First-principles data

[r2SCAN] W2PN in P-6m2: formation energy per atom = -0.2 eV/atom
[r²SCAN's bands with HSE06's correction to the gap (without spin-orbit coupling)] CsScSe2 in R-3m, temperature: 600, doping: 21: calculated energy gap Eg of the underlying band structure (overlap taken as negative) = 2.21 eV
[r2SCAN] calcium titanate in R-3: bulk elastic modulus = 150 GPa; vs measured: CaTiO3 (Pnma): bulk modulus = 175 GPa (ultrasonic interferometry)
[r2SCAN] BeNiO2 in P42/mmc: bulk elastic modulus = 221 GPa
[r2SCAN] RbBaYWO6 in P42/mmc, (210)-oriented surface: γ_surf = 1.1 J m⁻²
[HSE06] Sn2B3N3F4 in P1: atomic volume = 16 A^3/atom
[at 2090 nm, r²SCAN carried to HSE06's gap by Miller's rule] AgBiP2Se6 in R3, wavelength: 2090: largest effective nonlinear optical coefficient d_eff under phase matching at 2090 nm = 58.72 pm/V, nonlinear optical figure of merit d²/n³ for phase matching at 2090 nm = 131.48 pm²/V², d_powder(2090 nm) = 44.91 pm/V, d_max at 2090 nm for E(2ω) ∥ E(ω) = 63.95 pm/V
[the RPA on the rivals' mixture (on r²SCAN's orbitals)] Hg2ZnTe3 in I-4m2: E_RPA(compound) − E_RPA(competing phases) = 12 meV atom⁻¹
[Meep, on r²SCAN+U with the gap of HSE06] NiPdO3 in R3c: wire grid polarizer contrast ratio at 365 nm = 31.9 dB, wire-grid transmittance T at λ = 365 nm = 65 %
[HSE06] Pb7Sb2F20 in C2/m: calculated E_gap = 5.8 eV
[r2SCAN] LiTi4C3ON in R3m: net magnetic moment μ = 0.0 μ_B/atom
[r²SCANh] Ta2V4O9 in P-3c1: calculated minimum direct band gap = 2.02 eV, calculated SOC-corrected band gap = 1.81 eV, crystallographic density Dx = 7.17 g/cm3, energy relative to the most stable decomposition products = 29 meV atom⁻¹
[r²SCAN+rVV10] KYTe4 in P4/nbm: formation energy per atom = -1.1 eV/atom
[r²SCAN, from the optical spectrum] Li3Hg in Pm-3m: intraband plasma frequency = 6.72 eV
[r2SCAN] Li2Nb5Pd in P4mm: crystallographic density Dx = 7.05 g/cm3, energy relative to the most stable decomposition products = 86 meV atom⁻¹, DOS at the Fermi level = 0.96 per eV per atom
[HSE06+D3] chalcopyrite BeSnAs2 in I-42d: calculated minimum direct band gap = 1.42 eV, crystallographic density Dx = 5.45 g/cm3, energy relative to the most stable decomposition products = -72 meV atom⁻¹
[HSE06] Ga4SnO8 in C2/m: calculated E_gap = 4.0 eV
[r²SCAN, intrinsic part, bands filled at 300 K] Ta4CoSi in Cmmm: spin Hall conductivity (r2SCAN) = -865 ħ/e S/cm, r²SCAN intrinsic SHC for a spin current polarized along its flow direction = 259 ħ/e S/cm
[Boltzmann equation in r²SCAN+U, with V's mass set to 184] Ca4VO5 in I4/m, temperature: 300, mass of: V, mass: 184.0 (remark: without scattering by spins): orientation-averaged phonon thermal conductivity at room temperature from the Boltzmann transport equation using r²SCAN+U and a modified mass for one element = 10.35 W m-1 K-1, largest principal value of the r2SCAN+U BTE lattice thermal conductivity tensor at room temperature after mass substitution on one element = 10.98 W m-1 K-1, smallest principal value of the lattice thermal conductivity tensor at room temperature from the Boltzmann transport equation with r²SCAN+U and a modified mass for one element = 10.04 W m-1 K-1, lattice thermal conductivity anisotropy ratio κ_max/κ_min at room temperature (BTE, r2SCAN+U, one element's mass changed) = 1.09, average isotopically pure lattice thermal conductivity at room temperature (BTE, r2SCAN+U, atomic mass of one element modified) = 10.44 W m-1 K-1, lattice thermal conductivity along the a axis at room temperature from the Boltzmann transport equation using r²SCAN+U, with the mass of one element altered = 10.04 W m-1 K-1
[r²SCAN+rVV10] Cd3Te2S in P3m1, (11-20)-oriented surface: IP = 5.7 eV
[r²SCAN+rVV10] Hg3Te2I2 in Cmm2, (110) surface: γ_surf = 0.2 J m⁻²
[r2SCAN] ScS in P63/mmc, spin-orbit: if heavy: electrical resistivity of a square nanowire 8 nm wide at room temperature (r2SCAN, with any SOC correction) = 27.3 μΩ cm
[Meep, on r²SCAN with the gap of HSE06] silicon diselenide in I-4: wire grid polarizer contrast ratio at 193 nm = 33.4 dB, wire-grid transmittance T at λ = 193 nm = 27 %
[G0W0 from r²SCAN] Au3MoTe3 in Pm, start: r²SCAN: inelastic lifetime τ of 2 eV electrons in the G0W0 approximation = 9.3 fs, inelastic mean free path (IMFP) of 2 eV electrons from G₀W₀ = 3.2 nm, G0W0 quasiparticle lifetime of holes 2 eV below the Fermi level = 11.6 fs, inelastic scattering length of holes at 2 eV in the G0W0 approximation = 2.8 nm, inelastic mean free path (IMFP) of 5 eV electrons from G₀W₀ = 1.3 nm
[HSE06] La6TeO12 in R-3: calculated E_gap = 4.6 eV
[r2SCAN] PdPtS2 in I4122, (114)-oriented surface: γ_surf = 1.0 J m⁻²
[HSE06] Rb3Y2ScSe2S4 in P-3m1: calculated minimum direct band gap = 3.18 eV
[r²SCAN+rVV10] MgAl2SiP4 in I-42m, temperature: 800: max. principal κL (800 K, BTE, r2SCAN) = 13.35 W m-1 K-1, isotopically pure average lattice thermal conductivity at 800 K (r2SCAN, BTE) = 13.35 W m-1 K-1, four-phonon contribution to the total scattering rate of heat-carrying phonons at 800 K (BTE, r2SCAN) = 17.5 %, thermal-conductivity-weighted median phonon mean free path at 800 K from r2SCAN BTE calculations = 65.8 nm, BTE-calculated LTC along the a axis at 800 K using r2SCAN = 13.35 W m-1 K-1, b-axis lattice thermal conductivity at 800 K from the Boltzmann transport equation with r2SCAN = 13.35 W m-1 K-1
[r2SCAN] Cr3Os7C2 in P-6m2: net magnetic moment μ = 0.0 μ_B/atom
[r²SCAN+rVV10] nickel stannate in R-3: shear modulus μ = 83 GPa, elastic modulus = 218 GPa
[HSE06] RbTlCdS3 in Cc: calculated E_gap = 2.1 eV
[HSE06] ordered Ge0.75Si0.25 in P3m1: calculated E_gap = 0.7 eV